First-principles data

Rb4Ge(P2Se6)2 (Pca21) by B3LYP (remark: it relaxed far from the starting structure) -> unit-cell parameter a 15.214 Å, lattice parameter b 7.974 Å, lattice parameter c 25.373 Å; vs measured: a = 14.188, b = 7.357, c = 24.291 Å (293 K, diffraction, on the paper's own axes)
hardystonite (Ca2ZnSi2O7) by LDA -> unit-cell parameter a 7.700 Å, lattice parameter c 4.907 Å; vs measured: a = 7.87, c = 5.01 Å (melilite type, tetragonal)
rhombohedral K2Mg(CO3)2 (No. 166) by PBE0 -> unit-cell parameter a 5.152 Å, lattice parameter c 17.594 Å; vs measured: a = 5.155, c = 17.31 Å (298 K, synchrotron powder XRD)
cubic BaF2 (Fm-3m) by revTPSS -> unit-cell parameter a 6.207 Å; vs measured: a = 6.2 Å (cubic, 300 K)
β-pyrochlore CsOs2O6 by PBE -> unit-cell parameter a 10.243 Å; vs measured: a = 10.149 Å (β-pyrochlore)
catangasite (Ca3Ga3TaSi2O14) by BEEF-vdW -> unit-cell parameter a 8.242 Å, lattice parameter c 5.037 Å; vs measured: a = 8.098, c = 4.977 Å (single crystal, 100 K, single-crystal X-ray diffraction)
rock-salt LiF by MS2 -> unit-cell parameter a 3.987 Å; vs measured: a = 4.027 Å
hexagonal Laves phase LaOs2 by HSE06 -> unit-cell parameter a 5.294 Å, lattice parameter c 9.372 Å; vs measured: a = 5.419, c = 9.083 Å (MgZn2 type (C14))
hexagonal Sc2Al (No. 194) by r²SCANh -> unit-cell parameter a 4.893 Å, lattice parameter c 6.160 Å; vs measured: a = 4.888, c = 6.166 Å (Ni2In type, powder, X-ray diffraction)
3R-ZrCl2 by vdW-DF2 -> unit-cell parameter a 3.499 Å, lattice parameter c 19.882 Å; vs measured: a = 3.382, c = 19.378 Å (3-layer polytype, single crystal, single-crystal X-ray diffraction)
α-KNO3 (No. 62) by revPBE+D3 -> unit-cell parameter a 6.486 Å, lattice parameter b 5.526 Å, lattice parameter c 9.299 Å; vs measured: a = 5.41 Å (oP20, on the paper's own axes)
tetragonal Mn3Ta2O8 (No. 88) by r²SCANh -> unit-cell parameter a 11.228 Å, lattice parameter c 9.787 Å; vs measured: a = 11.213, c = 9.772 Å (100 K, diffraction)